Simulation summary

formula & symmetry & system & functional & remark & result & observed \\
\hline
zinc-blende BP & F-43m & (110) surface, 9.6 Å film & DFT-HSE06 & - & electron affinity 4.82 eV & - \\
C$_{3}$GeSi$_{6}$ & Cm & Ga$_{C}$ (site 1 of 3), 1-in-9 replacement & r2SCAN+SOC & doubtful: it includes the strain energy of another functional's geometry & substitution energy 0.35 eV & - \\
RbSrCO$_{3}$F (11$\bar{2}$0) surface & P$\bar{6}$m2 & t$_{film}$ = 13.2 Å & SevenNet-0 (machine-learned potential) & - & surface energy 0.43 J/m² & - \\
δ′-NbN & - & C$_{N}$, 1-in-18 replacement & DFT-PBEsol & - & lattice constant a 2.963 Å; lattice constant c 5.494 Å; mean distance from the doped site to its 6 nearest neighbours 2.186 Å; change in volume per atom 0.218 % & - \\
hafnium tin platinum sulfide (HfSnPt$_{2}$S$_{8}$) & - & two-dimensional structure & DFT-HSE06 & - & electron affinity 4.98 eV & - \\
B20 MnSi & P2$_{1}$3 & - & DFT-r2SCAN & - & density of states within about 0.4 eV of the Fermi level 0.389 states/eV per atom; spin polarisation near the Fermi level -26.63 %; largest spin moment on one atom 2.265 μB & ordered moment 0.4 μB (cubic B20, for Mn, helimagnetic ordered state) \\
Al$_{2}$CS (11$\bar{2}$0) surface & P3m1 & t$_{film}$ = 8.6 Å & r2SCAN+D3(BJ) & - & computed band gap 1.66 eV & - \\
Pt-Cu-Al compound PtCuAl$_{2}$ & P4mm & Ni$_{Pt}$, 1-in-8 replacement & DFT-r2SCAN & - & density of states within about 0.4 eV of the Fermi level 0.307 states/eV per atom & - \\
Cd$_{2}$Al$_{4}$Se$_{5}$S$_{3}$ & Cm & - & PET-MAD-S 1.6 (machine-learned potential) & - & transverse speed of sound in a polycrystal 2.599 km/s; elastic Debye temperature 311.7 K & - \\
La$_{2}$Ti$_{2}$SiO$_{9}$ & C2/m & Si$_{Ti}^{0}$ (site 1 of 2), 28-site supercell, all Δμ = 0 relative to the elemental phases & DFT-PBEsol & - & formation energy 1.12 eV & - \\
Sb4Se3Te3 & Pm & sheet, 2 layers & DFT-r2SCAN & doubtful & electron affinity 4.77 eV & - \\
TiSiN$_{2}$O & Cc & Cl$_{O}$, x_Cl = 25% & DFT-PBEsol & - & computed widest gap near the Fermi level 2.218 eV; computed gap between filled and empty levels 0.208 eV & - \\
Fe-Pt-Ni compound Fe$_{2}$PtNi & Pmmm & (110) surface plane, t$_{film}$ = 6.4 Å & DFT-PBEsol & - & surface energy 2.22 J/m² & - \\
Ag-Sn compound Ag$_{3}$Sn & Pmmn & (100) surface plane, t$_{film}$ = 4.7 Å & PET-OMat-S (machine-learned potential) & - & surface energy 0.54 J/m² & - \\
manganese chloride (MnCl$_{3}$) & P3$_{2}$12 & two-dimensional structure, 2 ML & r2SCAN+rVV10 & not the ground state & net magnetic moment 1.00 μB per atom & - \\
TaWMo2S8 & P3m1 & neutral S vacancy (site 2 of 8), 36-atom cell & r2SCAN+rVV10 & - & density of states within about 0.4 eV of the Fermi level 0.138 states/eV per atom & - \\
monoclinic ZrO$_{2}$ (010) surface & P2$_{1}$/c & t$_{film}$ = 13.1 Å & DFT-PBEsol & doubtful: it includes the strain energy of another functional's geometry & surface energy 2.36 J/m² & ZrO2 (monoclinic, P21/c): mean surface energy 2.9 J/m² (surface enthalpy, hydrated surface, averaged over facets, calorimetry on nanoparticles) \\
Zn2Mn3O8 & P63mc & - & PBE+U & - & largest spin moment on one atom 3.130 μB & - \\
SrCaPBr & - & film, in (110) orientation,, ca. 9 Å thick, in the ordered crystal's own setting & DFT-PBE & - & ionization potential 3.29 eV & - \\
antifluorite Li$_{2}$O (110) surface & - & t$_{film}$ = 4.9 Å & PW91 & - & electron affinity 1.75 eV & - \\
gray tin (Sn) & - & As$_{Sn}$, 1-in-32 replacement & DFT-PBEsol & - & density of states within about 0.4 eV of the Fermi level 0.140 states/eV per atom & - \\
strontium zirconium oxide (SrZrO$_{3}$) & Pnma & (001) surface plane, t$_{film}$ = 11.5 Å & DFT-PBE & - & ionization potential 5.43 eV & - \\
Zn6Te5Se & P-4m2 & - & DFT (LDA) & - & volume 26.4 Å³ per atom & - \\
wurtzite ZnO (10$\bar{1}$0) surface & - & t$_{film}$ = 11.2 Å & DFT (LDA) & - & ionization potential 6.27 eV & ionisation energy 7.82 eV ((10-10) face) \\